Computed values

r2SCAN meta-GGA gives Ta2Zr2CN3 (P4/mmm) (at 8 GPa) a cell parameter a of 4.463 Å, a c-axis lattice parameter of 4.488 Å, a calculated density of 11.11 g/cm³, a mean nearest-neighbor separation of 2.232 Å and an average distance from the Zr site to its 6 nearest neighbors of 2.236 Å.
DFT (PBE) gives Ge₅N₈Si (Pm) ((001)-plane biaxial strain: +1%) a cell parameter a of 8.148 Å, a b lattice parameter of 3.122 Å, a c-axis lattice parameter of 8.053 Å, a calculated density of 4.728 g/cm³, a mean nearest-neighbor separation of 1.834 Å and a shortest Ge–X distance (X in the first shell) of 1.850 Å.
DFT (PBEsol) gives AuNiSe2 (Amm2) (at 4.5 GPa) a cell parameter a of 16.76 Å, a b lattice parameter of 3.678 Å, a c-axis lattice parameter of 7.569 Å, a calculated density of 8.831 g/cm³, a mean nearest-neighbor separation of 2.357 Å and a shortest Se–X distance (X in the first shell) of 2.296 Å.
DFT (PBEsol) predicts that B₄CeCo₆Y (P6/mmm) ((0001)-plane biaxial strain: +3%) has a cell parameter a of 5.104 Å, a c-axis lattice parameter of 5.807 Å, a calculated density of 7.932 g/cm³, a mean nearest-neighbor separation of 2.207 Å, a shortest Y–X distance (X in the first shell) of 2.903 Å and a first-shell Y bond distance (max.) of 2.947 Å.
DFT (PBEsol) predicts that Na6NAs (P-6m2) has a cell parameter a of 4.795 Å, a c-axis lattice parameter of 8.355 Å, a calculated density of 2.265 g/cm³ and a mean nearest-neighbor separation of 2.652 Å.
DFT (PBE) predicts that Ba₂O₆SnTi (P4/mmm) ((001)-plane biaxial strain: -2%) has a cell parameter a of 5.678 Å, a c-axis lattice parameter of 4.182 Å, a calculated density of 6.617 g/cm³, a mean nearest-neighbor separation of 2.168 Å, a shortest O–X distance (X in the first shell) of 1.952 Å and a first-shell O bond distance (max.) of 2.091 Å.
r2SCAN meta-GGA gives TaNbAs2 (R-3m) a cell parameter a of 3.702 Å, a c-axis lattice parameter of 18.31 Å, a calculated density of 9.711 g/cm³ and a mean nearest-neighbor separation of 2.621 Å.
DFT (PBEsol) gives Ba₂GeSi₃ (C2) a cell parameter a of 6.558 Å, a b lattice parameter of 14.22 Å, a c-axis lattice parameter of 4.567 Å, a calculated density of 4.688 g/cm³ and a mean nearest-neighbor separation of 2.683 Å.
DFT (PBEsol) predicts that SZn (P6₃mc) (initial structure: P63mc) has a cell parameter a of 3.789 Å, a c-axis lattice parameter of 49.52 Å, a calculated density of 4.206 g/cm³, a mean nearest-neighbor separation of 2.320 Å and a shortest Zn–X distance (X any atom) of 2.319 Å. Experiment gives it a = 3.82, c = 50.08 Å (16-layer polytype, diffraction). Experiment gives SZn (phase not stated) a density of 4.1 g/cm³.
DFT (PBEsol) gives Al₂PSb (R3m) a cell parameter a of 4.105 Å, a c-axis lattice parameter of 20.24 Å, a calculated density of 3.485 g/cm³, a mean nearest-neighbor separation of 2.450 Å, a shortest Al–X distance (X in the first shell) of 2.372 Å and a first-shell Al bond distance (max.) of 2.657 Å.
DFT (PBEsol) gives LiAuSe (P63/mmc) a cell parameter a of 4.354 Å, a c-axis lattice parameter of 7.109 Å, a calculated density of 8.050 g/cm³ and a mean nearest-neighbor separation of 2.702 Å.
DFT (PBE) predicts that ScInN2 (R-3m) (+2.4% uniaxial strain along [1-100]) has a cell parameter a of 3.340 Å, a c-axis lattice parameter of 15.70 Å, a calculated density of 6.263 g/cm³, a mean nearest-neighbor separation of 2.281 Å, a shortest Sc–X distance (X in the first shell) of 2.263 Å and a first-shell Sc bond distance (max.) of 2.312 Å.